PBEsol gives GdCoSi₃ (space group Fmm2, No. 42) a magnetic moment of 1.37 μ_B/atom.
r2SCAN+D3(BJ) predicts that Cu₂TeI₆ (space group R3̄, No. 148) has a crystal density of 5.318 g/cm3, an average nearest-neighbour interatomic distance of 2.556 Å, a unit-cell parameter a of 7.280 Å, a c-axis lattice parameter of 20.74 Å and a nearest-neighbor distance averaged over I atoms of 2.502 Å.
TASK gives CsCd₄P₃ (space group P4/mmm, No. 123) a calculated band gap of 1.08 eV.
r2SCAN gives Be₃ZnS₂Se₂ (space group R3m, No. 160) (-3% biaxial strain in the (0001) plane) a unit-cell parameter a of 3.527 Å, a c-axis lattice parameter of 36.36 Å, a crystal density of 3.999 g/cm3, an average nearest-neighbour interatomic distance of 2.160 Å, a smallest first-neighbour distance of beryllium of 2.095 Å and a largest Be–ligand distance in the first coordination shell of 2.217 Å.
LDA (VWN) predicts that BaGaGe (space group P6̄m2, No. 187) has a density of states within about 0.2 eV of the Fermi energy of 0.505 states/eV per atom and a Fermi-surface average of vF of 5.291 10⁵ m/s.
r2SCAN gives Sc₂Rh₃Ge (space group R3̄m, No. 166) a phonon contribution to the basal-plane electrical resistivity at 300 K of 87.43 μΩ·cm, a phonon-induced electrical resistivity in the c direction at 300 K of 24.47 μΩ·cm, a λ of 0.842 and a mean free path le of conduction electrons at 300 K of 2.922 nm.
HSE06+D3 gives SnTeS₄ (space group C2/m, No. 12) (remark: without LO-TO splitting) a highest phonon wavenumber at q = 0 (without LO–TO splitting) of 341 cm⁻¹.
In the lab, unstrained KCuO (I4/mmm) shows a volume of 19.82 Å³/atom (diffraction). r2SCAN+D3(BJ) predicts that KCuO (space group I4/mmm, No. 139) (-3% biaxial strain in the (001) plane) has a volume of 18.2 Å³/atom.
r2SCAN gives Ca₄AsP₁₁ (space group P1, No. 1) (+2% biaxial strain in the (100) plane, other dimensions held) (remark: without LO-TO splitting) a highest phonon wavenumber at q = 0 (without LO–TO splitting) of 460 cm⁻¹.
LAK predicts that CdZn₃S₃Te (space group P3m1, No. 156) has a calculated smallest direct gap of 0.889 eV.
PET-MAD-S 1.6 (machine-learned potential) predicts that Zr₃RhGa₃Ge₂ (space group P6̄2m, No. 189) (remark: without LO-TO splitting) has a highest phonon wavenumber at q = 0 (without LO–TO splitting) of 257 cm⁻¹.
PBEsol gives Pb₄GeTe₅ (space group Immm, No. 71) (remark: without LO-TO splitting) a highest phonon wavenumber at q = 0 (without LO–TO splitting) of 126 cm⁻¹.
MACE-MPA-0 (machine-learned potential) predicts that cobalt monoboride (space group Pnma, No. 62) (+0.8% biaxial strain in the (001) plane) has a strain energy of 1.453 meV per atom and an average in-plane stress (σxx + σyy)/2 (tensile > 0) of 3.721 GPa.
HSE06 gives CaVZnF6 (space group P312) (+2.4% biaxial strain in the (0001) plane) a maximum local spin moment of 2.459 μ_B, a strain energy of 4.791 meV per atom and an average in-plane stress (σxx + σyy)/2 (tensile > 0) of 2.398 GPa.
PET-OMat-S (machine-learned potential) predicts that AgGa₅Te₈ (space group P4̄2m, No. 111) has a C44 of 17.31 GPa, a νH of 0.263, a polycrystalline P-wave velocity of 2.933 km s⁻¹, an aggregate shear-wave velocity VS of 1.664 km s⁻¹ and a Debye characteristic temperature from elastic data of 172.7 K.
PBEsol gives Sr₂AlO₃H (space group I4mm, No. 107) a Debye characteristic temperature from elastic data of 527.8 K.